Relaxed structures from a DFT study of InAs (F-43m) with F on 3.12% of the As sites (5.6×10²⁰ cm⁻³); periodic array of neutral dopants, at the undoped r2SCAN+rVV10 lattice

They can include metastable forms, forms that only their symmetry keeps from distorting, and reference structures, such as a clean host or a free molecule. Many lattices were held, and may come from another functional.

A doped cell (31 As, 1 F and 32 In atoms), relaxed in r2SCAN on the undoped crystal's lattice:
64
Lattice="12.1647 0 0 0 12.1647 0 0 0 12.1647" pbc="T T T"
In 0.002 0.002 0.014
In 3.034 3.034 0.022
In 9.122 3.036 0.001
In 3.036 9.122 0.001
In 9.12 9.12 0.004
As 1.517 1.517 1.544
As 7.592 1.519 1.531
As 10.658 4.549 1.517
As 4.572 4.572 1.506
As 1.519 7.592 1.531
As 7.601 7.601 1.522
As 10.645 10.645 1.53
As 4.549 10.658 1.517
In 9.146 6.09 3.033
In 6.09 9.146 3.033
In 3.087 0.043 3.073
In 9.147 0.01 3.068
In 6.058 3.047 3.066
In 0.043 3.087 3.073
In 3.047 6.058 3.066
In 0.01 9.147 3.068
As 10.693 1.548 4.605
As 4.496 1.61 4.627
As 1.61 4.496 4.627
As 7.618 4.572 4.552
As 4.572 7.618 4.552
As 10.658 7.607 4.574
As 1.548 10.693 4.605
As 7.607 10.658 4.574
In 6.05 0.043 6.036
In 0.043 6.05 6.036
In 9.102 3.034 6.09
In 6.058 6.058 6.077
In 3.034 9.102 6.09
In 9.122 9.122 6.087
In 0.044 0.044 6.175
In 2.73 2.73 6.394
As 4.496 4.496 7.513
As 7.579 1.517 7.607
As 10.693 4.519 7.576
As 1.517 7.579 7.607
As 7.592 7.592 7.605
As 4.519 10.693 7.576
As 10.651 10.651 7.616
F 0.917 0.917 8.206
In 2.948 0.044 9.08
In 9.109 0.002 9.121
In 0.044 2.948 9.08
In 6.05 3.087 9.08
In 3.087 6.05 9.08
In 9.147 6.056 9.114
In 0.002 9.109 9.121
In 6.056 9.147 9.114
As 4.519 1.548 10.595
As 10.651 1.507 10.637
As 1.548 4.519 10.595
As 7.607 4.549 10.63
As 4.549 7.607 10.63
As 10.645 7.593 10.643
As 7.593 10.645 10.643
As 1.507 10.651 10.637
In 6.056 0.01 12.141
In 0.01 6.056 12.141
In 6.09 6.09 12.142

A doped cell (31 As, 1 F and 32 In atoms), relaxed in r2SCAN on the undoped crystal's lattice:
64
Lattice="12.1647 0 0 0 12.1647 0 0 0 12.1647" pbc="T T T"
In -0.001 -0.001 -0.001
In 3.042 3.042 -0.001
In 6.082 6.082 0
In 9.124 9.124 0
As 1.521 1.521 1.521
As 7.603 1.521 1.521
As 4.56 4.56 1.523
As 10.646 4.56 1.518
As 1.521 7.603 1.521
As 7.603 7.603 1.521
As 4.56 10.646 1.518
As 10.646 10.646 1.523
In 3.042 -0.001 3.042
In -0.001 3.042 3.042
In 9.124 6.082 3.041
In 6.082 9.124 3.041
In 9.139 0.004 3.056
In 6.067 3.037 3.056
In 3.037 6.067 3.056
In 0.004 9.139 3.056
As 4.528 1.519 4.595
As 10.677 1.522 4.595
As 1.519 4.528 4.595
As 7.6 4.56 4.564
As 4.56 7.6 4.564
As 10.646 7.605 4.564
As 7.605 10.646 4.564
As 1.522 10.677 4.595
In 6.081 -0.001 6.082
In 9.125 3.042 6.082
In -0.001 6.081 6.082
In 6.067 6.067 6.087
In 3.042 9.125 6.082
In 9.139 9.139 6.087
In 0.097 0.097 6.18
In 2.944 2.944 6.18
F 1.521 1.521 7.603
As 7.603 1.521 7.603
As 4.528 4.528 7.605
As 10.677 4.528 7.601
As 1.521 7.603 7.603
As 7.603 7.603 7.603
As 4.528 10.677 7.601
As 10.677 10.677 7.605
In 2.944 0.097 9.026
In 0.097 2.944 9.026
In 9.125 -0.001 9.124
In 6.081 3.042 9.124
In 3.042 6.081 9.124
In 9.139 6.067 9.119
In -0.001 9.125 9.124
In 6.067 9.139 9.119
As 4.528 1.522 10.611
As 10.677 1.519 10.611
As 1.522 4.528 10.611
As 7.605 4.56 10.642
As 4.56 7.605 10.642
As 10.646 7.6 10.642
As 7.6 10.646 10.642
As 1.519 10.677 10.611
In 6.067 0.004 12.149
In 9.139 3.037 12.149
In 0.004 6.067 12.149
In 3.037 9.139 12.149

A doped cell (31 As, 1 F and 32 In atoms), relaxed in r2SCAN on the undoped crystal's lattice:
64
Lattice="12.1647 0 0 0 12.1647 0 0 0 12.1647" pbc="T T T"
In 6.069 6.097 0.015
In 9.151 9.119 0.005
In 9.133 3.052 0.057
As 1.529 1.521 1.521
As 7.567 1.521 1.521
As 4.531 4.561 1.511
As 1.554 7.603 1.521
As 7.62 7.603 1.521
As 4.531 10.645 1.53
As 10.699 10.648 1.491
As 10.699 4.558 1.55
In 9.151 6.087 3.037
In 6.069 9.108 3.026
In 9.133 12.154 2.985
In 3.047 0.026 3.069
In 0.081 3.067 3.096
In 6.045 3.051 3.051
In 3.015 6.002 3.121
In 0.032 9.144 3.062
As 10.591 1.574 4.515
As 7.584 4.586 4.538
As 7.655 10.602 4.519
As 4.571 1.514 4.6
As 4.531 7.612 4.562
As 10.699 7.573 4.565
As 1.501 10.727 4.645
As 1.661 4.352 4.772
In 6.127 12.111 6.029
In 9.063 3.047 6.076
In 0.081 6.028 6.056
In 6.045 6.072 6.072
In 9.133 9.067 6.072
In 3.047 9.152 6.109
In 11.937 12.161 6.078
In 3.049 2.614 6.51
As 10.591 4.609 7.55
F 0.291 1.521 7.603
As 7.57 1.521 7.603
As 4.571 4.523 7.609
As 1.529 7.603 7.603
As 7.567 7.603 7.603
As 4.571 10.682 7.596
As 10.591 10.597 7.656
In 3.049 0.427 8.696
In 11.937 3.045 9.127
In 3.047 6.054 9.097
In 9.133 6.139 9.134
In 6.045 9.134 9.134
In 0.081 9.178 9.15
In 9.063 12.158 9.13
In 6.127 3.095 9.177
As 1.661 10.854 10.434
As 4.571 1.527 10.606
As 1.501 4.479 10.561
As 4.531 7.594 10.644
As 10.699 7.633 10.641
As 10.591 1.467 10.691
As 7.655 4.604 10.686
As 7.584 10.62 10.668
In 3.047 3.015 12.136
In 0.032 6.062 12.144
In 3.015 9.204 12.085
In 0.081 12.138 12.11
In 6.045 12.155 12.155

A doped cell at another concentration (In16As15F), relaxed in r2SCAN on the undoped crystal's lattice:
{"group": "Fmm2", "cell": {"a": 17.203, "b": 17.203, "c": 12.165}, "sites": [["As", "4a", 0, 0, 0.0006], ["As", "8b", 0.25, 0.25, 0.004], ["As", "8c", 0, 0.2384, 0.4985], ["As", "8d", 0.2306, 0, 0.4914], ["As", "16e", 0.1244, 0.1229, 0.2449], ["As", "16e", 0.1288, 0.1255, 0.7586], ["F", "4a", 0, 0, 0.6005], ["In", "8c", 0, 0.1239, 0.6466], ["In", "8c", 0, 0.1316, 0.119], ["In", "8d", 0.0895, 0, 0.3708], ["In", "8d", 0.1325, 0, 0.8837], ["In", "16e", 0.127, 0.2447, 0.3752], ["In", "16e", 0.2486, 0.1208, 0.6226]]}

A doped cell at another concentration (In16As15F), relaxed in r2SCAN on the undoped crystal's lattice:
{"group": "I-43m", "cell": {"a": 12.165}, "sites": [["As", "6b", 0, 0, 0.5], ["As", "24g", 0.0004, 0.2475, 0.2475], ["F", "2a", 0, 0, 0], ["In", "8c", 0.117, 0.117, 0.883], ["In", "24g", 0.1247, 0.3737, 0.6263]]}

A doped cell at another concentration (In16As15F), relaxed in r2SCAN on the undoped crystal's lattice:
{"group": "R3m", "cell": {"a": 17.203, "c": 10.535}, "sites": [["As", "9b", 0.0005, 0.5003, 0.5056], ["As", "9b", 0.0829, 0.1657, 0.1749], ["As", "9b", 0.1594, 0.0797, 0.8379], ["As", "18c", 0.0869, 0.4192, 0.176], ["F", "3a", 0, 0, 0.4087], ["In", "3a", 0, 0, 0.7064], ["In", "9b", 0.0005, 0.5003, 0.7561], ["In", "9b", 0.0797, 0.1594, 0.4247], ["In", "9b", 0.1663, 0.0831, 0.0876], ["In", "18c", 0.0866, 0.4163, 0.4275]]}
